DFT results

We ran r2SCAN meta-GGA on Zn3As2 (space group P-1) and found that its cell volume per atom is 20.3 Å3/atom. As measured, Zn3As2 (Pn-3m) has a volume of 19.61 Å³/atom (diffraction).

We ran phonons at Γ and the response to a field (r²SCAN+rVV10) on rhombohedral MgSb$_{2}$Te$_{4}$ (space group R-3m) (temperature: 300, bands: hse06, carriers: electrons, doping: 19) and found that its static relative permittivity supplied to AMSET is 58.0 and its effective POP energy is 20 meV.

When the (10-11) surface of ReB3 (space group P-3m1) is calculated with r2SCAN meta-GGA, the specific surface energy is 3.06 J/m2.

When Ag4CdSn (space group F-43m) is calculated with r2SCAN meta-GGA, the formation enthalpy is 0.09 eV atom⁻¹.

We ran r2SCAN meta-GGA on tetragonal Nb$_{5}$Ba$_{2}$O$_{9}$ (space group P4/mmm) and found that its net spin moment is 0.00 μ_B/atom.

When orthorhombic GaCu$_{2}$BS$_{4}$ (space group Pna2$_{1}$) (temperature: 300) is calculated with Boltzmann equation in r²SCAN, the r2SCAN direction-averaged lattice thermal conductivity κ$_{L}$ at room temperature is 6.74 W/m-K, the smallest principal value of the lattice thermal conductivity tensor at room temperature from the Boltzmann transport equation with r²SCAN is 5.97 W/m-K, the r2SCAN Boltzmann-transport lattice thermal conductivity anisotropy (highest/lowest direction) at room temperature is 1.29, the mean relative phonon linewidth at room temperature (r2SCAN) is 2.1 % and the fraction of the phonon thermal conductivity carried by interband tunneling at room temperature (r2SCAN BTE) is 2.74 %.

We ran HSE06 hybrid DFT on cubic HfCu$_{3}$NaSe$_{4}$ (space group P-43m) and found that its formation enthalpy is -0.86 eV atom⁻¹.

We ran r2SCAN meta-GGA on orthorhombic AlZn$_{6}$Cu$_{6}$(100) (space group Fmm2) and found that its specific surface energy is 1.44 J/m2.

When Sr4Ag2HgCd3V6O24 (space group C2/c) is calculated with r2SCAN meta-GGA, the cell volume per atom is 13.9 Å3/atom.

When orthorhombic VHfO$_{3}$ (space group Cmcm) is calculated with r²SCAN+U, the maximum local magnetic moment is 2.17 μB, the saturation magnetization is 0.00 T and the energy gain of the FM state over the most stable alternative spin configuration is -269 meV per magnetic atom.

We ran r2SCAN meta-GGA on a (201) slab of monoclinic tridymite (SiO$_{2}$) (space group Cc) (remark: may be polar) and found that its specific surface energy is 2.40 J/m2. As measured, SiO2 (amorphous) has a mean surface energy of 0.259 J/m² (296 K, surface in air, HF solution calorimetry).

We ran r²SCAN, with a whole hole on rhombohedral Ba$_{3}$MnO$_{8}$P (space group R3m) (element: O, hole: whole) and found that its O K-edge energy at the first inflection point (full core hole) is 529.4 eV, its O K-edge first-peak energy with a full core hole is 529.9 eV, its X-ray absorption cross section at the first maximum of the oxygen K edge in the full-core-hole approximation is 0.498 Mb and its O K-edge XANES main peak position with a full core hole is 537.2 eV.

When InGa2N3 (space group Pna21) is calculated with r²SCAN+rVV10, the ρ$_{calc}$ is 6.54 g/cm³, the energy relative to competing phases is 20 meV/atom and the atomization energy per atom is 4.36 eV atom⁻¹.

When trigonal YLi$_{3}$Sb$_{2}$ (space group P-3m1) is calculated with HSE06 hybrid DFT, the theoretical E$_{g}$ (direct) is 1.36 eV and the theoretical fundamental gap including spin–orbit effects is 0.00 eV.

When rhombohedral SiB$_{4}$CP$_{4}$ (space group R3m) is calculated with r2SCAN meta-GGA, the net spin moment is 0.00 μ_B/atom.

We ran strained cells' stresses (r²SCAN) on rutile (TiO$_{2}$) (temperature: 900, bands: hse06, carriers: holes, doping: 19) and found that its longitudinal elastic constant supplied to AMSET is 392 GPa.